Crystal & Space group & Theory & Remark & Result & measured \\
\hline
monoclinic Ni$_{4}$CrZrTe$_{6}$ & Pm & r2SCAN+rVV10 & doubtful & ΔH$_{f}$ -0.41 eV/atom & - \\
C16H12O2 & P21/c & HSE06+D3 & - & cell parameter a 11.05 angstrom; length of lattice vector b 7.615 angstrom; unit-cell edge length c 15.80 angstrom; mass per unit volume 1.347 g cm⁻³; average nearest-neighbor distance 1.153 angstrom; β angle of the conventional unit cell 118.8 ° & a = 9.585, b = 13.733, c = 9.025 Å (single crystal, 293 K, single-crystal X-ray diffraction, on the paper's own axes) \\